First-principles data

- C11b PdTi2: optB88-vdW V/N 16 A^3/atom; vs lab value: volume = 16.00 Å³/atom (diffraction)
- monoclinic Pd3CoGe2Si2 (space group Pm), at 6 GPa: r2SCAN V/N 14 A^3/atom
- orthorhombic Co-Ni-Cu compound Co2NiCu2 (space group Immm): PBEsol V/N 11 A^3/atom
- Ta3NiSi4 (space group Pm), -4.5% biaxial strain in the (001) plane: RPBE V/N 15 A^3/atom
- Al2PAs (space group R3m), +1.5% uniaxial strain along [11-20]: PBE V/N 22 A^3/atom
- Ti (space group Fm-3m): LDA V/N 16 A^3/atom; vs lab value: Ti (P63/mmc): volume = 17.66 Å³/atom (diffraction)
- double perovskite NbScBa2O6: PBE V/N 14 A^3/atom
- rutile WO2, at 2.5 GPa: PBE V/N 11 A^3/atom; vs lab value: WO2 (P21/c) at ambient pressure: volume = 11.09 Å³/atom (diffraction)
- Zn2Ga2Te5 (space group P-3m1): PBE+D3(BJ) V/N 24 A^3/atom
- rhombohedral RuCo3Si4 (ruthenium cobalt silicide) (space group R3), (0001)-plane biaxial strain: -2%: PBE V/N 11 A^3/atom
- HfTeF2 (space group P4/mmm), +1% biaxial strain in the (001) plane: PET-MAD-S 1.6 (machine-learned potential) V/N 24 A^3/atom
- klockmannite CuSe (space group P63/mmc), (0001)-plane biaxial strain: +3%: r2SCAN V/N 21 A^3/atom; vs lab value: unstrained CuSe (P63/mmc): volume = 19.31 Å³/atom (diffraction)